Simulation summary

| Formula | Symmetry | Case | measured | Theory | Remark | Result |
|---|---|---|---|---|---|---|
| Mo2Ta | #139 | - | - | DFT (r2SCAN) | - | formation energy -0.18 eV/atom |
| argutite (GeO2) | - | - | - | SevenNet-0+D3(BJ) (machine-learned potential) | - | energy relative to the C2221 structure -111.1 meV/atom |
| ScPO4 | #82 | - | - | revPBE+D3(BJ)-ATM | - | mean electron effective mass 3.09 m_e |
| AlGa6P3As4 | #160 | uniaxial strain ε = -3% along [11-20] | - | DFT (r2SCAN) | - | hole mass (harmonic mean over directions) 0.210 m_e |
| TaNb3S8 | P2/m | - | - | r2SCAN+D3(BJ)-ATM | doubtful: it includes the strain energy of another functional's geometry | formation energy -1.15 eV/atom |
| Bi2Te3 | - | nanosheet, uniaxial Δa/a_0 = +3%, with a the shortest lattice vector | - | HSE06@PBE | - | theoretical smallest direct gap 1.633 eV |
| AlGaRb6O6 | #8 | (001) in-plane biaxial strain of -3.6% | - | DFT-PBE | - | longest distance from O to its first shell of neighbours 1.967 Å; strain normal to the (001) plane 4.470 % |
| Co2HfSi2 | I4/mmm | +1.6% uniaxial strain along [001] | - | PET-OMAD-S (machine-learned potential) | - | energy relative to the unstrained cell 2.456 meV/atom; uniaxial stress, positive in tension 3.795 GPa |
| Ge3Si3N8 | R3 | -1.6% biaxial strain in the (0001) plane | - | HSE06@PBE | - | theoretical smallest direct gap 5.036 eV |
| MgZn2-type Zn2Ti | - | (0001) in-plane biaxial strain of +3% | unstrained Zn2Ti (P63/mmc): volume = 15.19 Å³/atom (diffraction) | BLYP | - | volume 15.9 Å³/atom |
| Co4VTa | #216 | uniaxial strain ε = -3.6% along [001] | - | DFT-PBEsol | - | density 11.29 g/cm³; mean distance to the nearest neighbour 2.391 Å; shortest distance from V to its first shell of neighbours 2.623 Å; longest distance from V to its first shell of neighbours 2.818 Å; mean transverse strain 1.234 % |
| cubic perovskite AlYO3 | #221 | - | - | DFT-PBE | - | theoretical band gap 2.89 eV |